Simulation summary

formula & symmetry & system & experiment & theory & cell volume per atom [Å3/atom] \\
\hline
Cu2 Mn1 Te3 & P2$_{1}$/m & - & - & r²SCAN+rVV10 & 23.4 \\
CaZn4S5 & P3m1 & - & - & r2SCAN meta-GGA & 21.5 \\
Gd1 Pd3 & Pm-3m & - & volume = 16.98 Å³/atom (diffraction) & r2SCAN meta-GGA & 17.4 \\
Sc6 Te2 Zn1 & P-62m & - & - & r2SCAN meta-GGA & 22.3 \\
Ag1 Bi1 F6 Rb2 & Fm-3m & - & - & optB86b-vdW & 20.0 \\
dolomite-type BaSn(BO$_{3}$)$_{2}$ & - & - & - & r2SCAN meta-GGA & 12.9 \\
O2 S1 Tm2 & P-3m1 & - & volume = 15.83 Å³/atom (diffraction) & HSE06 hybrid DFT & 15.5 \\
Ag2CuPS4 & I-4 & - & - & r2SCAN meta-GGA & 19.9 \\
α-MnAs & P6$_{3}$/mmc & - & MnAs (Pnma): volume = 16.73 Å³/atom (diffraction) & r2SCAN meta-GGA & 17.4 \\
Pt1 Ru5 & Cmmm & - & - & r2SCAN meta-GGA & 13.8 \\
N8 Sc1 Zr7 & C2/m & - & - & r²SCAN+rVV10 & 11.9 \\
Mg3BiSb & P3m1 & - & - & HSE06 hybrid DFT & 26.9 \\
Li5Sn2Bi & P-3m1 & - & - & r²SCAN+rVV10 & 20.9 \\
Cs1 La1 S3 Zn1 & Cmcm & - & - & r²SCAN+rVV10 & 29.2 \\
BaLa2ZnS5 & I4/mcm & - & volume = 24.20 Å³/atom (diffraction) & HSE06 hybrid DFT & 24.3 \\
Mg1 O9 Sr2 Zr3 & P4/mmm & - & - & r²SCAN+rVV10 & 14.0 \\
Au1 Pb7 Sn8 Te16 & Cm & spin polarization neglected & - & HSEsol & 32.2 \\
As2 Ni3 Rb1 & C2/m & - & - & r2SCAN meta-GGA & 18.6 \\
Au1 P1 & Imma & - & - & HSE06 hybrid DFT & 24.8 \\
In1 Te4 Zr2 & P2/m & - & - & r²SCAN+rVV10 & 33.0 \\
Bi2 S5 Sr2 & P-3m1 & - & - & r²SCAN+rVV10 & 26.6 \\
trirutile ZnSb$_{2}$O$_{6}$ & - & - & volume = 11.19 Å³/atom (diffraction) & r2SCAN meta-GGA & 11.3 \\
Cd3 Hg8 S4 Te8 W1 & Cm & - & - & r²SCAN+rVV10 & 31.2 \\
Li2BaSrH6 & P4/mmm & - & - & HSE06 hybrid DFT & 11.8 \\
Sc2PCl2 & P-3m1 & - & - & r²SCAN+rVV10 & 21.2 \\
SrHg2 & P6/mmm & - & volume = 27.13 Å³/atom (diffraction) & r²SCAN+rVV10 & 27.8 \\
HfTi2P & P42/n & - & - & r2SCAN meta-GGA & 16.6 \\
Ca1 Hg3 Sn1 & I4mm & - & - & r2SCAN meta-GGA & 26.7 \\
N3 O2 Zr8 & R-3m & - & - & HSE06 hybrid DFT & 14.7 \\
Al1 Hg2 Li1 Te4 & Pmn2$_{1}$ & - & - & r²SCAN+rVV10 & 32.2 \\
C3 Sc1 Ta2 & Immm & - & - & r2SCAN meta-GGA & 11.4 \\
Ca3 Ga2 O6 & I4/mmm & - & - & HSE06 hybrid DFT & 12.2 \\